Rb3BP2 in C2/c by r2SCAN -> bulk modulus B 18 GPa
Zn2AlO2N in Cmc21 by HSE06 -> calculated E_g^dir 3.31 eV
Zr-Cd compound ZrCd₇ in Fm-3m, cubic by the RPA on formation and cohesion (on r2SCAN's orbitals) (remark: from hcp Zr) -> ΔE_f^RPA -0.027 eV atom⁻¹
Li2(NH3)8Te2 in P-1 by HSE06 -> calculated bandgap energy 2.4 eV
sodium tin sulfide (Na₄SnS₄) in P-42₁c, tetragonal by AMSET (on r2SCAN's bands) -> electron mobility μ_n in the solar cell 37.9 cm² V⁻¹ s⁻¹, μ_p in the cell 4.5 cm² V⁻¹ s⁻¹
Al₄GeO₈ in C2/m, monoclinic by r2SCAN -> ΔH_f -3.0 eV atom⁻¹
CsCoF6 in R-3m by HSE06 -> ΔH_f -1.9 eV atom⁻¹
C3H9O3NS in P212121 by r2SCAN+D4 -> average volume per atom 8 Å3/atom; vs expt.: volume 8.73 Å³/atom (295 K, diffraction)
B₃O₆Sb in C2, monoclinic by HSE06 -> calculated E_g^dir 5.83 eV
zirconium niobium carbide (Zr₂Nb₂C₃) in R-3m, rhombohedral by r2SCAN -> ΔH_f -0.8 eV atom⁻¹
Ho-Ni-Al compound HoNiAl in P-62m, hexagonal by r2SCAN -> ρ 7.87 g/cm³, energy relative to the most stable decomposition products 9 meV per atom, N(E_F) 0.75 per eV per atom
Al₂ILiTe₃ in Cm, monoclinic by r2SCAN -> high-frequency dielectric constant ε_∞ (r2SCAN) 5.36
Ga₂P₄SiZn in I-42m, tetragonal by r2SCAN -> bulk modulus B 91 GPa
double perovskite La₂NaO₆Ru, (11-3) facet by r2SCAN -> surface energy σ 1.0 J m-2
CuSbTe in Pbcn by r2SCAN -> ΔH_f -0.1 eV atom⁻¹
calcium palladium antimonide (CaPdSb) in Pnma, orthorhombic, (201) facet by r2SCAN+rVV10 -> surface energy σ 1.0 J m-2